First-principles data

Formula; Space group; Case; Theory; Remark; Volume [Å3/atom]; measured
Hf2ZrVN4; Pmmm, #47; -; DFT (PBEsol); -; 11; -
RaMg2SeS2; Immm; -; DFT (PBEsol); -; 24; -
RbMgTlF4; I4mm, #107; -; r²SCAN+D3(BJ); -; 16; -
Si3C; P-4m2, #115; -; GFN1-xTB (tight binding); -; 16; -
Y6AlGaN2; Fm-3m, #225; -; r²SCAN+SOC; -; 21; -
ordered Hf0.5Zr0.5O2; I-4m2, #119; external pressure of 7.5 GPa; PET-OMat-S (machine-learned potential); -; 14; -
Ga; R-3m; at 2 GPa; r2SCAN meta-GGA; -; 21; Ga (Cmcm) at ambient pressure: volume 18.63 Å³/atom (220 K, diffraction)
LaInC; P4/nmm; -; MACE-MPA-0 (machine-learned potential); doubtful: it relaxed to a cell whose proportions differ from the given one's by over 8%; 25; -
InZnGa6; P4/mmm, #123; -; HSE06 hybrid DFT; -; 19; -
HfSb2; I4/mcm, #140; -; HSE06 hybrid DFT; -; 24; HfSb2 (Pnnm): volume 24.00 Å³/atom (diffraction)
RhPdZnAl; P4mm, #99; external pressure of 3 GPa; DFT (PBEsol); -; 13; -
KYSSe; R3m, #160; -; DFT (PBEsol); -; 27; -
Sr2AuZn; Amm2, #38; -; DFT-LDA; -; 27; -
CaAg2SiSeS3; P1, #1; -; TM; doubtful: it relaxed to a cell whose proportions differ from the given one's by over 8%; 21; -
TaNbCo6Al4; I4/mmm, #139; -; r2SCAN meta-GGA; -; 12; -
Nb3B2; P4/mbm, #127; -; DFT (PBEsol); -; 12; -
Sc3C2; P-3m1, #164; external pressure of 10 GPa; r2SCAN meta-GGA; -; 14; -
Sr2PbO4; I4/mmm, #139; -; r2SCAN meta-GGA; -; 16; Sr2PbO4 (Pbam): volume 15.47 Å³/atom (diffraction)
ordered In0.5Ga0.5As; Cm, #8; -; r2SCAN meta-GGA; -; 25; -
InGaAl2N4; Pmm2; -; PET-MAD-S 1.6 (machine-learned potential); -; 12; -
BeZn4SeTe4; Imm2, #44; -; r2SCAN meta-GGA; -; 26; -
Rb2NaCaF6; Fm-3m, #225; external pressure of 6 GPa; HISS; -; 16; -
V3Mn6Zn2Cd; Cmmm, #65; -; SevenNet-0 (machine-learned potential); doubtful: it relaxed to a cell whose proportions differ from the given one's by over 8%; 13; -
half-Heusler ScRhTe; -; -; DFT (PBEsol); -; 20; -